formula  symmetry  method  calculated least direct gap [eV]  density [g/cm³]  energy above competing phases [meV/atom]  observed
vanadium(V) oxide  P4/n, tetragonal  DFT-HSE06  2.40  3.09  -39  V2O5 (Pmmn): smallest direct gap = 2.3 eV (powder, diffuse reflectance); V2O5 (orthorhombic, Pmmn): density = 3.352 g/cm³ (298 K)